{"compound": "cubic SrTiO3", "system": "lattice parameters set to CaTiO3 values", "observed": "unstrained SrTiO3 (Pm-3m): shear modulus 116.8 GPa, Young's modulus 285 GPa; unstrained SrTiO3 (cubic perovskite, Pm-3m): C11 317.6 GPa (single crystal, 295 K), C12 102 GPa (single crystal, 300 K, resonant ultrasound spectroscopy), C44 120.8 GPa (single crystal, 295 K, resonant ultrasound spectroscopy)", "method": "r²SCAN", "Hill shear modulus [GPa]": 137.2, "VRH-averaged elastic modulus E [GPa]": 342.6, "elastic tensor component C11 [GPa]": 423.7, "elastic tensor component C12 [GPa]": 128.6, "elastic tensor component C44 [GPa]": 130.7}
{"compound": "marcasite-type RuSb2", "observed": "Debye temperature 359 K (single crystal, calorimetric, specific heat)", "method": "DFT-LDA", "Hill shear modulus [GPa]": 85.64, "VRH-averaged elastic modulus E [GPa]": 211.0, "νH": 0.232, "polycrystalline longitudinal sound velocity [km/s]": 5.208, "transverse wave speed cT in a polycrystalline solid [km/s]": 3.077, "elastic Debye temperature θD [K]": 367.4}
{"compound": "TlCu7O4", "space_group": "P2/m", "method": "MACE-MPA-0+D3(BJ) (machine-learned potential)", "Hill shear modulus [GPa]": 11.20, "VRH-averaged elastic modulus E [GPa]": 31.95, "νH": 0.426, "polycrystalline longitudinal sound velocity [km/s]": 3.533, "transverse wave speed cT in a polycrystalline solid [km/s]": 1.266, "elastic Debye temperature θD [K]": 177.1}
{"compound": "Ga1 P1", "system": "lattice parameters set to InP values", "observed": "unstrained Ga1 P1 (zincblende, F-43m): shear modulus 58 GPa (isotropic polycrystal average), Young's modulus 142.9 GPa (isotropic polycrystal average), Poisson's ratio 0.307", "method": "GGA-PBEsol", "Hill shear modulus [GPa]": 37.06, "VRH-averaged elastic modulus E [GPa]": 75.15, "elastic tensor component C11 [GPa]": 68.14, "elastic tensor component C12 [GPa]": 4.59, "elastic tensor component C44 [GPa]": 41.06, "νH": 0.014}
{"compound": "C2 Mo1 Ta1", "space_group": "P4/mmm, #123", "method": "PET-MAD-S 1.6 (machine-learned potential)", "Hill shear modulus [GPa]": 120.6, "VRH-averaged elastic modulus E [GPa]": 316.9, "elastic tensor component C11 [GPa]": 426.5, "elastic tensor component C12 [GPa]": 308.6, "elastic tensor component C13 [GPa]": 112.4, "elastic tensor component C33 [GPa]": 626.8}
{"compound": "S4 Se4 Sn3 Ti1", "space_group": "Cm, #8", "method": "PET-OMAD-S (machine-learned potential)", "Hill shear modulus [GPa]": 22.71, "VRH-averaged elastic modulus E [GPa]": 56.47, "νH": 0.243, "polycrystalline longitudinal sound velocity [km/s]": 3.677, "transverse wave speed cT in a polycrystalline solid [km/s]": 2.142, "elastic Debye temperature θD [K]": 246.3}
{"compound": "Ga1 In2 Sb3", "space_group": "Imm2, #44", "method": "MACE-MPA-0 (machine-learned potential)", "Hill shear modulus [GPa]": 20.30, "VRH-averaged elastic modulus E [GPa]": 52.74}
{"compound": "C8 Ge1 Si7", "space_group": "R3m, #160", "method": "MACE-MPA-0 (machine-learned potential)", "Hill shear modulus [GPa]": 152.5, "VRH-averaged elastic modulus E [GPa]": 368.2, "elastic tensor component C11 [GPa]": 435.4, "elastic tensor component C12 [GPa]": 133.8, "elastic tensor component C13 [GPa]": 61.12, "elastic tensor component C33 [GPa]": 503.3}
{"compound": "γ′-Ni3Al", "space_group": "Pm-3m", "observed": "shear modulus 77.3 GPa (L1_2), Young's modulus 200 GPa (L1_2, 298 K), C11 224.3 GPa (cubic, single crystal), C12 149 GPa (L1_2, extrapolated to 0 K), C44 125.8 GPa (cubic L12, single crystal), Poisson's ratio 0.305 (cubic L12, ceramic, 300 K)", "method": "MACE-MPA-0 (machine-learned potential)", "Hill shear modulus [GPa]": 75.22, "VRH-averaged elastic modulus E [GPa]": 195.2, "elastic tensor component C11 [GPa]": 207.8, "elastic tensor component C12 [GPa]": 136.8, "elastic tensor component C44 [GPa]": 123.7, "νH": 0.297}
{"compound": "Cd1 Te1", "observed": "shear modulus 13.9 GPa (polycrystal), Young's modulus 36.5 GPa, C11 53.8 GPa (single crystal, 300 K), C12 37 GPa (zincblende), C44 20 GPa (single crystal)", "method": "SevenNet-l3i5 (machine-learned potential)", "Hill shear modulus [GPa]": 11.60, "VRH-averaged elastic modulus E [GPa]": 31.39, "elastic tensor component C11 [GPa]": 44.73, "elastic tensor component C12 [GPa]": 31.14, "elastic tensor component C44 [GPa]": 16.59}
{"compound": "N2 Nb1 Ta1", "space_group": "Imm2, #44", "method": "PET-MAD-S 1.6 (machine-learned potential)", "Hill shear modulus [GPa]": 226.0, "VRH-averaged elastic modulus E [GPa]": 539.0, "νH": 0.193, "polycrystalline longitudinal sound velocity [km/s]": 7.170, "transverse wave speed cT in a polycrystalline solid [km/s]": 4.423, "elastic Debye temperature θD [K]": 656.2}
{"compound": "Al4Te2SeS", "space_group": "P3m1", "method": "PET-OMat-S+D3(BJ) (machine-learned potential)", "Hill shear modulus [GPa]": 16.79, "VRH-averaged elastic modulus E [GPa]": 41.82, "elastic tensor component C11 [GPa]": 77.69, "elastic tensor component C12 [GPa]": 20.08, "elastic tensor component C13 [GPa]": 10.45, "elastic tensor component C33 [GPa]": 33.19}